DFT results

Compound & Space group & Case & Functional & V/N [Å³ per atom] & lab value \\
\hline
Sr2Fe2O5 & Pbcm, #57 & +1.6% [010] uniaxial strain & SevenNet-0 (machine-learned potential) & 14 & unstrained Sr2Fe2O5 (Ima2): volume = 13.57 Å³/atom (diffraction) \\